Calculated properties

crystal & space group & case & theory & result & lab value \\
\hline
rhombohedral ordered In$_{0.5}$Ga$_{0.5}$P$_{0.5}$As$_{0.5}$ & #160 & neutral As$_\text{In}$ center, -0.75% biaxial strain in the (0001) plane of the ordered structure, 28-atom supercell, referenced to the pure elements & PET-OMat-S (machine-learned potential) & defect formation energy 1.58 eV & - \\
monoclinic BiSbTe$_{3}$ & #11 & 2D slab, 2 ML & PET-OMat-S+D3(BJ) (machine-learned potential) & energy of cleavage 0.40 J/m2 & - \\
SnO2 & I-4 & (100) surface, 10.0 Å film & r²SCAN & IP 8.30 eV & SnO2 (rutile, P42/mnm): ionisation energy 8.5 eV \\
C54 TiGe2 & Fddd & (010) surface, 8.7 Å film & PET-OMAD-S (machine-learned potential) & E$_{surf}$ 1.57 J/m2 & - \\